Formula & Case & Theory & Atomic volume [Å^3/atom] & observed \\
\hline
fcc Cu & under 12 GPa pressure & DFT-PBEsol & 10.6 & Cu (Fm-3m) at ambient pressure: volume 11.81 Å³/atom (diffraction) \\